* K<sub>2</sub>Ca<sub>2</sub>BiAs [P4mm], +1.5% biaxial strain parallel to (001), zero out-of-plane strain: DD-r2SCANH theoretical E<sub>gap</sub> 2.13 eV
* TiMo<sub>2</sub>Ru [Immm]: PBEsol wavenumber of the lowest-lying optical phonon at the Brillouin zone centre (negative if imaginary) 164.7 cm-1, e-ph coupling constant 0.434, electronic mean free path at T = 300 K 8.529 nm
* Mg<sub>2</sub>Zn<sub>3</sub>O<sub>5</sub> [R3m]: PBEsol theoretical E<sub>gap</sub> 1.22 eV; vs observed: Zn0.6Mg0.4O (alloy, wurtzite, P63mc): optical gap 4.35 eV (film, 298 K, approximate, excitonic absorption edge, barrier layers, optical transmittance)
* PbCdSSe [P3m1]: HSE06 theoretical E<sub>g</sub>^dir 2.134 eV
* CsKHgO<sub>2</sub> [I4mm]: TASK electron effective mass m* 1.21 m_e
* Tl<sub>2</sub>SeBr<sub>6</sub> [I4/m]: r²SCAN heat of formation -0.68 eV/atom
* Hf<sub>2</sub>GeS<sub>4</sub>Se<sub>2</sub> [Cm], at the lattice parameters of Hf<sub>2</sub>ZrS<sub>4</sub>Se<sub>2</sub>: HSE06+D3(BJ) theoretical E<sub>gap</sub> 0.69 eV
* CeRuAsO [P4/nmm]: PBEsol electronic DOS in a window of about ±0.2 eV centered on the Fermi energy 1.236 states/eV per atom, spin polarization around the Fermi energy 65.17 %, highest spin magnetic moment among all atomic sites 0.508 μ_B
* RhO<sub>2</sub>F<sub>6</sub> [P-1], 2 GPa: rVV10 highest spin magnetic moment among all atomic sites 1.161 μ_B
* orthorhombic InS: PBEsol (remark: doubtful) length of lattice vector a 4.363 Å; vs observed: a = 4.451, b = 10.65, c = 3.946 Å (orthorhombic, single crystal, 275 K, single-crystal X-ray diffraction, on the paper's own axes)
* Co<sub>3</sub>Pd [Immm]: PBEsol net magnetization 1.38 μB per atom
* AuB<sub>3</sub> [P-6m2]: PBEsol volume 9.3 A^3/atom
* Cu<sub>2</sub>InAlS<sub>2</sub>Se<sub>2</sub> [P1]: r²SCAN (remark: without LO-TO splitting) highest Γ-point phonon frequency 419 cm-1
* Ba<sub>3</sub>Ga<sub>2</sub>O<sub>6</sub> [I4/mmm], at the lattice parameters of Sr<sub>3</sub>Ga<sub>2</sub>O<sub>6</sub>: r2SCANh theoretical E<sub>gap</sub> 2.76 eV
* Nb<sub>4</sub>CN [Cmmm]: PBEsol (remark: without LO-TO splitting) highest Γ-point phonon frequency 700 cm-1
* In<sub>6</sub>Al<sub>2</sub>P<sub>5</sub>As<sub>3</sub> [Cm]: r²SCAN volume 25.3 A^3/atom
* ZnGaAlSeS<sub>2</sub>Te [P1]: PET-OMat-S+D3(BJ) (machine-learned potential) heat of formation -0.72 eV/atom
* BeTe [P4<sub>2</sub>/mnm]: PBEsol heat of formation -0.28 eV/atom
* K<sub>2</sub>CdCl<sub>2</sub>Br<sub>2</sub> [I4/mmm]: WC (remark: without LO-TO splitting) highest Γ-point phonon frequency 253 cm-1
* Lu<sub>3</sub>Ni<sub>2</sub>Au [P4/mmm]: PBEsol c<sub>33</sub> 169.8 GPa, c<sub>44</sub> 45.01 GPa, ν<sub>H</sub> 0.321, longitudinal wave velocity of the polycrystalline aggregate 3.601 km s⁻¹, polycrystalline shear wave velocity 1.848 km s⁻¹, θ<sub>D</sub>^el 233.1 K
* K4NiSb2S8 [P-1]: GW (G0W0 from r2SCAN) theoretical E<sub>g</sub>^dir 2.584 eV
* LaNbSe4 [I41/a]: r2SCAN0 theoretical E<sub>gap</sub> 2.40 eV
* Ir<sub>2</sub>Ni [P-3m1], uniaxial strain ε = -1% along [11-20]: HSE06 electronic DOS in a window of about ±0.2 eV centered on the Fermi energy 0.508 states/eV per atom, spin polarization around the Fermi energy 7.70 %, highest spin magnetic moment among all atomic sites 1.260 μ_B, energy relative to the unstrained structure 2.092 meV atom⁻¹, applied uniaxial stress (σ > 0 for tension) -5.276 GPa
* TeSe<sub>3</sub>O<sub>8</sub> [C2]: MS-B86bl volume 16.1 A^3/atom
* L21 ScCu<sub>2</sub>In: PBEsol volume 15.8 A^3/atom; vs observed: volume 16.09 Å³/atom (diffraction)
* Li2BiSbO4 [P2/m]: HISS+SOC theoretical E<sub>gap</sub> 1.49 eV
* chalcopyrite CuGaS<sub>2</sub>: LDA volume 17.8 A^3/atom; vs observed: volume 18.75 Å³/atom (diffraction)
* TaMn<sub>2</sub>S<sub>6</sub> [C2/m]: rVV10 electronic DOS in a window of about ±0.4 eV centered on the Fermi energy 0.418 states/eV per atom, spin polarization around the Fermi energy -65.04 %, arithmetic mean of the Voigt and Reuss shear moduli 26.42 GPa, aggregate Young's modulus Y (VRH) 65.77 GPa, highest spin magnetic moment among all atomic sites 2.532 μ_B, ν<sub>H</sub> 0.245
* In<sub>2</sub>Ga<sub>2</sub>As<sub>3</sub>P [C2]: SCAN+rVV10 theoretical E<sub>gap</sub> 0.55 eV
* C40 NbSi<sub>2</sub>: HSE06 volume 14.4 A^3/atom; vs observed: volume 14.60 Å³/atom (diffraction)
* YRu<sub>2</sub>P<sub>2</sub> [I4/mmm]: r²SCAN length of lattice vector a 4.032 Å, c-axis length 9.567 Å, density ρ 7.537 g/cc, ⟨d<sub>NN</sub>⟩ 2.490 Å
* chalcopyrite MgSiP<sub>2</sub> [I-42d]: DD-r2SCANH theoretical E<sub>g</sub>^dir 2.234 eV; vs observed: band gap 2.03 eV (chalcopyrite)